Computed values

Compound; Symmetry; Case; Theory; Result; experiment
Y₃AlO₆; Cmc2₁; -; Boltzmann equation in r2SCAN; "share of the lattice thermal conductivity that is tunnelling between modes at 300 K by the Boltzmann equation in r2SCAN 8.48 %; mean width of the phonons, as a share of their frequency, at 300 K by the Boltzmann equation in r2SCAN 1.81 %"; -
ZrGeSi; Cmcm; -; r2SCAN, Reuss's bound at 300 K; Reuss bulk modulus at 300 K by r2SCAN 117.6 GPa; -
Mg3Rh4Sb; R-3m; (11-20) surface; r²SCAN; work function 4.33 eV; -
MAB phase Mn₂AlB₂; -; -; r2SCAN+DMFT at 600 K with a fixed double counting; "daylight transmittance of a metal's 10 nm film by DMFT 33 %; paramagnet's gap in DMFT's optics 0.0 eV; weight of the conductivity under 0.5 eV by DMFT, as a share of the bands' 89 %; absorption coefficient at 5000 nm by DMFT 18.4 per μm; reflectance at 5000 nm by DMFT 78 %; solar absorptance of a flat surface by DMFT 50.9 %"; band gap 0 eV (metallic, no gap)